DFT results

According to PET-MAD-S 1.6 (machine-learned potential), Ti5Nb (Pmmm) (+1.2% biaxial strain in the (010) plane) has a mean atomic volume of 17.7 Å3/atom. At the PBE+U level, CsKCoF4 (cesium potassium cobalt fluoride) (#1) shows a lattice constant a of 5.981 Å, a length of lattice vector b of 5.983 Å and a c-axis lattice parameter of 14.87 Å. According to PBE, CsCl-type CoGa has a mean density of states in a window of roughly ±0.2 eV centred on EF of 0.614 states/eV per atom and an average Fermi velocity of 2.564 10⁵ m/s. At the LDA level, Ti2CCd (#194) shows a calculated Eg of 0.00 eV. According to LDA, YIn2N3 (yttrium indium nitride) (#164) has a G_VRH of 98.97 GPa, a Young's modulus E in the Hill approximation of 252.2 GPa, a single-crystal elastic constant C11 of 345.7 GPa, a single-crystal elastic constant C12 of 119.0 GPa and a single-crystal elastic constant C13 of 104.6 GPa. According to WC, LiLa2ZnIn2 intermetallic (#187) has a mean density of states in a window of roughly ±0.2 eV centred on EF of 1.112 states/eV per atom. According to PBE, Sb2FeGaO6 (#146) (-3% (0001) biaxial strain, out-of-plane dimension fixed) (remark: doubtful) has an electron effective mass m* of 9.13 m0. At the PBE level, CrMoO6 (chromium molybdenum oxide) (#11) ((001) biaxial strain, ε = -2.25%) shows a calculated Eg of 1.27 eV. At the PBEsol level, Hg2SSe (P3m1) (-1.2% biaxial strain in the (0001) plane) shows a softest optical mode frequency at q = 0 (negative if unstable) of 20.85 cm^-1. According to MACE-MPA-0 (machine-learned potential), SiGe5P8 (Pm) (remark: without LO-TO splitting) has a maximum zone-center phonon frequency (no LO-TO splitting) of 452 cm^-1. According to r²SCAN, In2GaAlO6 (Cm) (-3.6% biaxial strain in the (100) plane, other dimensions held) has a ⟨σ∥⟩ (tension positive) of -14.71 GPa. At the r²SCAN level, HfZr3O8 (hafnium zirconium oxide) (#166) shows a mean atomic volume of 10.9 Å3/atom. At the SCAN level, TiBiFe2O6 (R3) (at 3 GPa) shows a mean density of states in a window of roughly ±0.2 eV centred on EF of 0.754 states/eV per atom, a DOS spin polarization near EF of -26.75 % and a largest local spin magnetic moment μ_spin of 3.847 Bohr magnetons. At the PBEsol level, VO (vanadium oxide) (#221) shows a Poisson's ratio (Voigt–Reuss–Hill average) of 0.257, an aggregate compressional wave velocity VP of 9.366 km s⁻¹, an aggregate shear-wave velocity VS of 5.359 km s⁻¹ and a Debye temperature (elastic) of 831.8 K. Measurements on VO (Fm-3m) find a Debye temperature of 614 K. At the r²SCAN level, GeZnO2 (#156) (remark: doubtful: the gap is so narrow that the bands may be inverted) shows an electron effective mass m* of 0.87 m0. According to PBEsol, ZrTi2PdSi4 (Pm) (-3% uniaxial strain along [010]) has a mean atomic volume of 15.4 Å3/atom. At the PBEsol level, ScZn2Ge (scandium zinc germanide) (#123) shows a density of 6.452 g/cm^3, an average distance from each atom to its closest neighbor of 2.770 Å, a lattice constant a of 3.917 Å, a c-axis lattice parameter of 4.165 Å and an avg. NN distance at the Sc site (12 neighbors) of 2.829 Å. At the PBE level, Zr3GeO8 (#47) (remark: without LO-TO splitting) shows a maximum zone-center phonon frequency (no LO-TO splitting) of 800 cm^-1. At the WC level, VNiSi (vanadium nickel silicide) (#216) shows a mean density of states in a window of roughly ±0.2 eV centred on EF of 1.319 states/eV per atom, an average Fermi velocity of 1.442 10⁵ m/s, a DOS spin polarization near EF of 78.42 % and a largest local spin magnetic moment μ_spin of 0.692 Bohr magnetons. At the r²SCAN level, CoAl3 intermetallic (#123) shows a ΔHf of -0.23 eV/atom. As measured, CoAl3 (phase not stated) has a formation enthalpy of -36.4 kcal/mol, or -0.395 eV/atom (298 K). At the LDA level, buetschliite (K2CaC2O6) ((0001) biaxial strain, ε = -1.5%) shows a mean atomic volume of 12.8 Å3/atom. In the lab, unstrained K2CaC2O6 (R-3m) shows a volume of 13.83 Å³/atom (diffraction). At the PBE level, Ti7Co6B8 (titanium cobalt boride) (#175) shows a mean atomic volume of 10.1 Å3/atom. At the BLYP level, TiMo2SnS8 (titanium molybdenum tin sulfide) (#12) shows a mean density of states in a window of roughly ±0.4 eV centred on EF of 0.512 states/eV per atom. At the PBEsol level, Mo3P (molybdenum phosphide) (#121) (uniaxially strained by +1.6% along [100]) shows a mean atomic volume of 14.3 Å3/atom. As measured, unstrained Mo3P (I-42m) has a volume of 14.46 Å³/atom (173 K, diffraction). According to GW (G₀W₀@PBE), InGa3TeSe3 (P3m1) has a calculated Eg of 1.05 eV. According to r²SCAN, Mo has a B0 of 272 GPa. When it is measured, the bulk modulus is 272.5 GPa (bcc). According to PBEsol, AgCu3In2 (Amm2) (+2.4% biaxial strain in the (001) plane) (remark: doubtful) has a total energy per atom referenced to zero strain of 7.041 meV atom⁻¹. At the PBE level, LiLaPbP2 (lithium lanthanum lead phosphide) (#47) ((001) biaxial strain, ε = -2.25%) shows a longest center-to-vertex distance in the Pb coordination polyhedron of 2.958 Å and a lattice strain perpendicular to the (001) planes of 1.224 %. According to r²SCAN, Tl2BiSbS4 (#12) has a calculated smallest direct gap of 0.258 eV. According to LDA, HgTi3 intermetallic (#221) has a density of 8.689 g/cm^3, an average distance from each atom to its closest neighbor of 2.854 Å, a lattice constant a of 4.037 Å and an avg. NN distance at the Ti site (12 neighbors) of 2.854 Å. When it is measured, a = 4.165 Å (Cu3Au type, high-temperature form). According to PBEsol, wurtzite AlSb has a lattice constant a of 4.349 Å, a c-axis lattice parameter of 7.159 Å, a density of 4.212 g/cm^3, an average distance from each atom to its closest neighbor of 2.668 Å, a distance from antimony to the closest atom in its first coordination shell of 2.668 Å and a longest center-to-vertex distance in the Sb coordination polyhedron of 2.678 Å. Measurements on AlSb (F-43m) find a density of 4.26 g/cm³ (300 K). According to PBE, Hf3Si3N8 (Imm2) has a density of 7.393 g/cm^3, an average distance from each atom to its closest neighbor of 1.810 Å, a lattice constant a of 6.309 Å, a length of lattice vector b of 6.977 Å, a c-axis lattice parameter of 7.468 Å and an average distance from the Hf site to the atoms in its nearest-neighbour shell of 2.199 Å.